Calculated properties

formula, symmetry, system, measured, method, remark, highest Γ-point phonon frequency [cm^-1]
rutile hafnium oxide, No. 136, biaxially strained by +1% in the (001) plane, unstrained HfO2 (P21/c): highest zone-centre phonon = 773 cm⁻¹ (Raman scattering), PBE, without LO-TO splitting, 759
ordered Rb₀.₇₅Li₀.₂₅Ge, No. 62, -, -, PET-OMat-S+D3(BJ) (machine-learned potential), without LO-TO splitting, 459
indium fluoride (InF₃), No. 221, -, -, LDA, doubtful; without LO-TO splitting, 573
wurtzite cadmium sulfide, -, "[112̄0] axis strained by +3%, remaining dimensions unchanged", "CdS (F-43m): highest zone-centre phonon = 246 cm⁻¹ (film, 4.1 nm, 100 K, in situ resonant Raman)", Stillinger-Weber (force field), without LO-TO splitting, 375
carbon (C), No. 166, biaxially strained by +2% in the (0001) plane, "unstrained C (diamond, Fd-3m): highest zone-centre phonon = 1332 cm⁻¹ (single crystal, Raman)", LDA, without LO-TO splitting, 1494
ordered In₀.₅Ga₁.₅BP₃, No. 156, -, -, PET-OMAD-S (machine-learned potential), without LO-TO splitting, 687
TaW4CN4, P-6m2, -, -, PET-OMAD-S (machine-learned potential), without LO-TO splitting, 669
L1₂-ordered Pt₃Ag, -, biaxially strained by +1% in the (110) plane, -, EAM (force field), without LO-TO splitting, 190
ordered W₀.₅Mo₀.₅O₂, No. 65, -1.5% strain applied along the [010] axis, -, PBE, without LO-TO splitting, 706
NaLaPI, No. 123, -, -, PET-OMat-S (machine-learned potential), without LO-TO splitting, 191
rock-salt SrTe, Fm-3m, "+1.6% biaxial strain in the (001) plane, other dimensions held", -, PBEsol, without LO-TO splitting, 124
CuGaSeTe, No. 24, biaxially strained by +3% in the (001) plane, -, LDA, without LO-TO splitting, 220
Ta₂Cu, No. 123, -, -, PW91, without LO-TO splitting, 238
GeBi₂Se₂Te₂, No. 119, -, -, PET-MAD-S 1.6 (machine-learned potential), without LO-TO splitting, 135
TaSTe, F-43m, on the lattice of ReSTe, -, SevenNet-0 (machine-learned potential), without LO-TO splitting, 348
ordered In₀.₂₅Al₀.₇₅As, No. 115, -, -, PET-OMAD-S (machine-learned potential), without LO-TO splitting, 370
sudburyite (palladium antimonide), -, biaxially strained by +1.5% in the (101̄0) plane, -, PBE, without LO-TO splitting, 172
ZrGe₂SiO₈, No. 65, biaxially strained by -1.6% in the (001) plane, -, PBEsol, without LO-TO splitting, 877
SnGe₂N₄, No. 160, -, -, PET-MAD-S 1.6 (machine-learned potential), without LO-TO splitting, 878
Hf₂NbMoSi₄, No. 47, -, -, PET-OMAD-S (machine-learned potential), without LO-TO splitting, 372
CaCdB₄H₁₆, No. 35, -, -, PET-OMat-S (machine-learned potential), without LO-TO splitting, 2465
ordered AlSe₀.₅S₀.₅, No. 187, -, -, LDA, without LO-TO splitting, 487
B2 cobalt aluminide, -, -, -, PBEsol, without LO-TO splitting, 342
copper gallium oxide (CuGaO₂), No. 156, -, "CuGaO2 (rhombohedral delafossite, R-3m): highest zone-centre phonon = 729 cm⁻¹ (Raman spectroscopy)", SevenNet-l3i5 (machine-learned potential), without LO-TO splitting, 614
θ-CuGa₂, No. 123, biaxially strained by +4.5% in the (001) plane, -, PBE+D3(BJ), without LO-TO splitting, 242
PbGeSi₄N₈, No. 6, -, -, PBEsol, without LO-TO splitting, 983
KLaO2, R-3m, -, -, r2SCAN, without LO-TO splitting, 420
InAu₂N, No. 123, -, -, RPBE, without LO-TO splitting, 392
wurtzite zinc oxide, No. 186, +0.75% strain applied along the [112̄0] axis, "ZnO (P63mc): highest zone-centre phonon = 552 cm⁻¹ (the silent B1 mode, at 10 K, by inelastic neutron scattering, on a single crystal)", PBEsol, without LO-TO splitting, 528
Tl2CdGeTe4, I-42m, "+2% uniaxial strain along [001], other dimensions held", -, PET-MAD-S 1.6 (machine-learned potential), without LO-TO splitting, 217
zirconium nitride (ZrN), No. 194, biaxially strained by -1.5% in the (0001) plane, -, WC, without LO-TO splitting, 643
Lu2InGaO6, R3, -, -, PBEsol, without LO-TO splitting, 611